DFT results

PBEsol gives La6Ce3N10 [C2/m] a formation enthalpy of -1.35 eV/atom. HSEsol predicts that Ba16CuAl6NbSb8S40 [Cm] has a formation enthalpy of -1.52 eV/atom. r2SCAN+rVV10 gives Mg3Be4Te7 [C2] a formation enthalpy of -0.66 eV/atom. r2SCAN predicts that Ca6Mg7Pt16 [Fm-3m] has a formation enthalpy of -0.81 eV/atom. HSE06 predicts that TeO3 [Cmcm] has a formation enthalpy of -0.77 eV/atom. In the lab, TeO3 (R-3c) shows a formation enthalpy of -352 kJ/mol. r2SCAN+rVV10 gives KThIr3Ge3 [P4/nmm] a formation enthalpy of -0.61 eV/atom. r2SCAN gives Zr3NbAs4 [Pm-3m] a formation enthalpy of -1.03 eV/atom. r2SCAN+rVV10 predicts that PbBi22TcAs8Se24 [P1] has a formation enthalpy of -0.26 eV/atom. r2SCAN gives WIr4Bi [I4/mmm] a formation enthalpy of -0.18 eV/atom. r2SCAN predicts that CaY4N4 [P2/m] has a formation enthalpy of -1.64 eV/atom. HSEsol gives Be5Te4Se [I-4] a formation enthalpy of -0.58 eV/atom. r2SCAN+rVV10 predicts that Y2Se3 [Fddd] has a formation enthalpy of -2.19 eV/atom. r2SCAN predicts that KTiON [P4/nmm] has a formation enthalpy of -2.12 eV/atom. r2SCAN predicts that LiCuP2N4 [P2221] has a formation enthalpy of -0.62 eV/atom. r2SCAN predicts that PbO2 [Pbca] has a formation enthalpy of -0.91 eV/atom. As measured, PbO2 (tetragonal, P42/mnm) has a formation enthalpy of -277 kJ/mol. r2SCAN+rVV10 predicts that Ba3BiAs [P21/c] has a formation enthalpy of -1.24 eV/atom. r2SCAN+U gives cerium brannerite (CeTi2O6) a formation enthalpy of -3.47 eV/atom. Experimentally, it has a formation enthalpy of -2949 kJ/mol (298 K, oxide melt drop solution calorimetry). r2SCAN predicts that TiB4 [C2/m] has a formation enthalpy of -0.38 eV/atom. r2SCAN gives U4Zr5C9 [I4/mmm] a formation enthalpy of -0.67 eV/atom. r2SCAN predicts that CaY2Sb2Te [Immm] has a formation enthalpy of -1.50 eV/atom. HSEsol predicts that Ag15MgCd8AlGe7Se32 [P1] has a formation enthalpy of -0.44 eV/atom. HSE06 gives CuZnScO3 [R3m] a formation enthalpy of -2.20 eV/atom. r2SCAN+rVV10 predicts that Nb2TeSe3I4 [Cm] has a formation enthalpy of -0.63 eV/atom. r2SCAN predicts that Ba4La16Ni20Sn37Sb3 [Cm] has a formation enthalpy of -0.67 eV/atom.